Computed values

1. Zn5Ir2RhMg2 (P4/mbm): r²SCAN volume per atom 15.4 Å^3/atom
2. Cs2LiLa(BO3)2 (Pbcm): r²SCAN volume per atom 15.9 Å^3/atom [experimental value: volume 15.85 Å³/atom (296 K, diffraction)]
3. AgTeBr4 (Cccm): r2SCAN+rVV10 volume per atom 30.6 Å^3/atom
4. Zr3YC2S2 (P3m1): r²SCAN volume per atom 16.3 Å^3/atom
5. PaNiCeS4 (P-1): r²SCAN volume per atom 21.3 Å^3/atom
6. Ni2CaB2 (C2/c): r²SCAN volume per atom 12.1 Å^3/atom
7. InCoSr3O6 (R-3c): r2SCAN+U volume per atom 13.3 Å^3/atom
8. Ti2MnAg2S6 (P-31m): r²SCAN volume per atom 19.1 Å^3/atom
9. RhCr2V3 (P4/mmm): r²SCAN volume per atom 13.0 Å^3/atom
10. GaGeBr5 (Cc): r2SCAN+rVV10 volume per atom 33.1 Å^3/atom
11. ZrSc4 (Cmmm): r²SCAN volume per atom 24.4 Å^3/atom
12. SnInLaCa (Pmmm): r²SCAN volume per atom 29.5 Å^3/atom
13. La3P2Te (Immm): r2SCAN+rVV10 volume per atom 29.6 Å^3/atom
14. Ti10Si3Sb3 (P-62m): r²SCAN volume per atom 17.0 Å^3/atom
15. β1-ZnPd: r²SCAN volume per atom 13.9 Å^3/atom [experimental value: volume 14.06 Å³/atom (diffraction)]
16. AlInPt2Nb2 (Pm): r²SCAN volume per atom 19.3 Å^3/atom
17. Zn5Au2Mg (Immm): r²SCAN volume per atom 17.0 Å^3/atom
18. NbAmYb2O6 (Pc): r²SCAN volume per atom 13.3 Å^3/atom
19. Fe13La3B2 (P6/mmm): r²SCAN volume per atom 14.6 Å^3/atom
20. RhTi4Zr (C2/m): r²SCAN volume per atom 17.3 Å^3/atom
21. Re4ThP2 (Cmmm): r²SCAN volume per atom 16.2 Å^3/atom
22. Al3Ni2La2 (C2/m): r²SCAN volume per atom 19.8 Å^3/atom
23. Ti2MnNa3Se6 (P-1): r²SCAN volume per atom 21.6 Å^3/atom
24. CsAuPuSe3 (Cmcm): r2SCAN+rVV10 volume per atom 29.5 Å^3/atom
25. PaScCa2N4 (P2/m): r²SCAN volume per atom 14.3 Å^3/atom
26. Ag3Br2Cl (P3m1): r2SCAN+rVV10 volume per atom 28.4 Å^3/atom
27. AlMnFe2 (Immm): r²SCAN volume per atom 12.6 Å^3/atom
28. PuY3Li3Se8 (R-3m): r2SCAN+rVV10 volume per atom 24.4 Å^3/atom
29. AgNiY2 (Amm2): r²SCAN volume per atom 22.4 Å^3/atom
30. Ba5As2OSe (Cmc2_1): r2SCAN+rVV10 volume per atom 33.4 Å^3/atom
31. Ni15Fe4Mo (P4/mmm): r²SCAN volume per atom 11.0 Å^3/atom
32. AuCu (Pm-3m): r²SCAN volume per atom 14.5 Å^3/atom [experimental value: AuCu (P4/mmm): volume 14.39 Å³/atom (diffraction)]